Computed values

formula; symmetry; case; method; result; observed
rhombohedral CsPbF3; -; -; DFT-r2SCAN; volume 22.1 Å³ per atom; volume = 21.84 Å³/atom (diffraction)
KZn4AsP2; R-3m, rhombohedral; -; DFT-PBEsol; ρ_calc 4.52 g cm⁻³; -
Ba3Rh(CN)3; P63/m, hexagonal; -; DFT-r2SCAN; magnetic moment per atom 0.00 μB per atom; -
defect chalcopyrite ZnGa2S4; I-4; temperature: 300, doping: 19; a constant relaxation time in r2SCAN; "thermopower at n = 10¹⁹ cm⁻³ and T = 300 K within the constant scattering time approximation -137 uV/K; Seebeck coefficient at room temperature and a hole concentration of 10¹⁹ cm⁻³ in the constant relaxation time approximation 465 uV/K"; -